Simulation summary

Compound, Symmetry, System, Theory, Remark, Result, experiment
VMnB4, Pmmm, -2.4% biaxial strain in the (100) plane, PBE, -, volume 7.5 Å3/atom, -
SrCeO₃, P3m1, -, PBE+U, -, reciprocal of the direction-averaged inverse hole effective mass 3.475 m_e; G_Hill 27.29 GPa; Young's modulus (Voigt–Reuss–Hill average) 75.23 GPa; c11 173.9 GPa; c12 123.8 GPa, -
GaAlSb2, Cm, +1.2% uniaxial strain along [100], PBEsol, doubtful, CBM effective mass 0.04 m_e, -
ZrTiO4, I-4m2, -0.8% biaxial strain in the (001) plane, HSE06, -, calculated smallest direct gap 3.964 eV, "unstrained ZrTiO4 (alloy, Pbcn): band gap = 3.65 eV (diffuse reflectance at room temperature)"
TaCuAl, Amm2, -, BLYP, -, calculated band gap 0.00 eV, -
RhNiCuAl₃, Cmcm, -, r2SCAN, -, ρ 6.542 g/cm3; mean nearest-neighbour distance 2.463 Å; a-axis length 4.251 Å; b lattice parameter 8.496 Å; cell length c 8.605 Å; average distance from the Rh site to its 14 nearest neighbors 2.741 Å, -
Ge-I, -, -, rev-vdW-DF2, -, G_Hill 41.89 GPa; Young's modulus (Voigt–Reuss–Hill average) 100.9 GPa; c11 98.71 GPa; c12 35.91 GPa; c44 50.82 GPa; VRH Poisson's ratio 0.204, "shear modulus = 54.8 GPa, Young's modulus = 132 GPa, C11 = 129 GPa (cubic, single crystal, 298 K), C12 = 49.23 GPa, C44 = 66.66 GPa (single crystal, 298 K), Poisson's ratio = 0.28"
Pd₃AuSn₂, P3̄m1, uniaxially strained by -1% along [11̄00], PBEsol, -, a-axis length 4.518 Å; cell length c 5.713 Å; ρ 12.29 g/cm3; mean nearest-neighbour distance 2.715 Å; shortest Sn nearest-neighbour distance 2.645 Å; maximum first-shell Sn–neighbour separation r_max 3.116 Å, -
BaSrZrSnO₆, F4̄3m, +0.8% biaxial strain parallel to (001), PBEsol, -, ρ 6.236 g/cm3; mean nearest-neighbour distance 2.230 Å; shortest O nearest-neighbour distance 2.042 Å; maximum first-shell O–neighbour separation r_max 2.082 Å; lattice strain Δd/d_0 of the (001) planes -0.441 %, -
ordered Hg₀.₅Cd₀.₅S₀.₇₅Se₀.₂₅, P3m1, -1.5% biaxial strain parallel to (112̄0), Stillinger-Weber (force field), -, volume 25.2 Å3/atom, -
VHf₂S₃Se₃, P3m1, -, vdW-DF-cx, -, net spin moment 0.12 μB/atom, -
YIr₅, P6/mmm, -, PBEsol, -, volume 16.9 Å3/atom, -
In3As2Sb, P3m1, -, PBEsol, -, formation energy from the elements -0.13 eV per atom, -
ordered Hf₀.₅Ti₀.₅Ge, Pmma, -0.75% biaxial strain parallel to (001), PBE, -, maximum first-shell Hf–neighbour separation r_max 2.682 Å; lattice strain Δd/d_0 of the (001) planes 0.750 %, -
TlGaPAs, Pmm2, using the InGaPAs cell parameters, r2SCAN, doubtful: so small a gap may close between the k-points, calculated band gap 0.07 eV, -
TaVNb2O10, Cm, -, rSCAN, "doubtful: the cells may differ in a second way, such as a distortion that only some of them made, so their differences needn't come from the stated change", calculated band gap 1.53 eV, -
Cs₂Rb₂NI, Pm, -, PBEsol, -, volume 52.7 Å3/atom, -
ordered In₀.₂₅Ga₀.₇₅Se₀.₇₅S₀.₂₅, P3m1, +1% biaxial strain parallel to (0001), rev-vdW-DF2, -, reciprocal of the direction-averaged inverse hole effective mass 0.146 m_e; E_strained − E_unstrained 1.378 meV per atom; mean in-plane normal stress in the tension-positive convention 0.950 GPa, -
MgCdZn2S4, P3m1, -1.5% biaxial strain in the (0001) plane, r2SCAN, -, a-axis length 3.877 Å; cell length c 13.10 Å; ρ 3.852 g/cm3; mean nearest-neighbour distance 2.364 Å; shortest Mg nearest-neighbour distance 2.405 Å; maximum first-shell Mg–neighbour separation r_max 2.449 Å, -
beta-Si₃N₄, P6₃/m, uniaxially strained by -0.75% along [0001], GFN1-xTB (tight binding), -, reciprocal of the direction-averaged inverse hole effective mass 1.719 m_e; E_strained − E_unstrained 0.653 meV per atom; uniaxial normal stress (compression negative) -2.468 GPa, -
Li2O, Fm-3m, -, rigid-ion Morse (force field), without LO-TO splitting, highest-frequency Γ mode without LO–TO splitting 561 cm^-1, "highest zone-centre phonon = 520 cm⁻¹ (antifluorite, powder, Raman spectroscopy)"
LiHP₂O₆, R32, -, PBE+D3(BJ), -, CBM effective mass 0.39 m_e, -
AgSbO2, P4mm, -, LDA, -, calculated smallest direct gap 1.007 eV, -
IrRu₃Si₄, Pm, -, PET-OMat-S (machine-learned potential), -, G_Hill 108.7 GPa; Young's modulus (Voigt–Reuss–Hill average) 279.9 GPa; VRH Poisson's ratio 0.287; v_L (polycrystal) 6.296 km/s; shear sound speed (polycrystalline) 3.440 km/s; Debye characteristic temperature from elastic data 477.0 K, -
stannite Cu₂FeSnS₄, -, -, MACE-MPA-0 (machine-learned potential), -, volume 20.1 Å3/atom, volume = 19.91 Å³/atom (diffraction)
ordered ZnSe₀.₅Te₀.₅, R3m, -2.4% biaxial strain parallel to (0001), Stillinger-Weber (force field), -, volume 24.9 Å3/atom, -
La2FeTiS6, Fm-3m, at 3 GPa, PBEsol, -, a-axis length 9.001 Å; ρ 5.227 g/cm3; mean nearest-neighbour distance 2.396 Å; shortest La nearest-neighbour distance 3.183 Å; maximum first-shell La–neighbour separation r_max 3.183 Å; ΔV/V_0 -2.627 %, -
WTeCrMoS₁₂, P4, -, PBEsol, -, ρ 3.418 g/cm3; mean nearest-neighbour distance 2.158 Å; a-axis length 5.766 Å; cell length c 12.33 Å; average first-shell bond length around the S site 2.345 Å, -
YSc3Al2N6, Pmm2, -, PBE, -, volume 11.2 Å3/atom, -
ZrSiO₄, F4̄3m, "biaxially strained by -1.5% in the (110) plane, cell otherwise fixed", r2SCAN, without LO-TO splitting, highest-frequency Γ mode without LO–TO splitting 1114 cm^-1, "unstrained ZrSiO4 (zircon, tetragonal, I41/amd): highest zone-centre phonon = 1008 cm⁻¹ (Raman spectroscopy)"
In2Te3, -, "sheet, on the lattice of Sb2Te3", PBE, -, electron work function 5.44 eV, -
MoReS₂Se₂, -, atomically thin sheet, PBEsol, -, a-axis length 3.139 Å; b lattice parameter 5.549 Å; mean nearest-neighbour distance 2.420 Å; geometric thickness (center to center of the outermost atoms) 3.433 Å, -